Calculated properties

Au<sub>4</sub>CuGa<sub>2</sub> (space group Pbam), neutral gallium antisite on the copper site (Ga<sub>Cu</sub>), calculated in a cell of 28 atoms
functional: vdW-DF3-opt2
density of states within about 0.4 eV of the Fermi level: 0.290 states/eV per atom

SrCaNb<sub>2</sub>O<sub>6</sub> (space group I-42m)
functional: r2SCAN+SOC
density of states within about 0.4 eV of the Fermi level: 0.287 states/eV per atom

δ-WN (space group P-6m2)
functional: hybrid DFT (HSE06)
density of states within about 0.4 eV of the Fermi level: 0.424 states/eV per atom

double perovskite Ba₂CoWO₆
functional: DFT (r2SCAN)
density of states within about 0.4 eV of the Fermi level: 0.341 states/eV per atom
spin polarisation near the Fermi level: -99.94 %
largest spin moment on one atom: 2.692 μB
expt.: ordered moment 2 μB (cubic double perovskite, rock-salt ordered, powder, for Co, 2 K, neutron diffraction)

Pt<sub>2</sub>In<sub>3</sub> (space group P-3m1), palladium substitutional on indium (Pd<sub>In</sub>) (6-fold site), substituted fraction x = 1/18
functional: DFT (PBEsol)
density of states within about 0.4 eV of the Fermi level: 0.297 states/eV per atom

Ca<sub>4</sub>PdAu<sub>2</sub>Ag (space group R-3m), neutral vacancy on the gold sublattice (V<sub>Au</sub>), calculated in a cell of 32 atoms
functional: DFT (LDA)
density of states within about 0.4 eV of the Fermi level: 0.566 states/eV per atom

ScHf<sub>2</sub>TaC<sub>4</sub> (space group P2/m), neutral scandium antisite on the tantalum site (Sc<sub>Ta</sub>), calculated in a cell of 32 atoms
functional: DFT (r2SCAN)
density of states within about 0.4 eV of the Fermi level: 0.207 states/eV per atom

CuCoAs (space group P4/nmm)
functional: DFT (PBEsol)
density of states within about 0.4 eV of the Fermi level: 0.680 states/eV per atom
spin polarisation near the Fermi level: 4.36 %
largest spin moment on one atom: 0.128 μB

Ti<sub>8</sub>C<sub>3</sub>N<sub>4</sub> (space group C2/m), phosphorus substitutional on carbon (P<sub>C</sub>) (site 2 of 2), substituted fraction x = 1/6
functional: DFT (PBEsol)
density of states within about 0.4 eV of the Fermi level: 0.367 states/eV per atom

L11 PtCu
functional: WC
density of states within about 0.4 eV of the Fermi level: 0.543 states/eV per atom

Y<sub>2</sub>Pt<sub>3</sub>CuGe<sub>4</sub> (space group C222)
functional: DFT (PBEsol)
density of states within about 0.4 eV of the Fermi level: 0.426 states/eV per atom

AgCu<sub>2</sub> (space group P-3m1), gold substitutional on silver (Au<sub>Ag</sub>), substituted fraction x = 1/9
functional: SG4
density of states within about 0.4 eV of the Fermi level: 0.297 states/eV per atom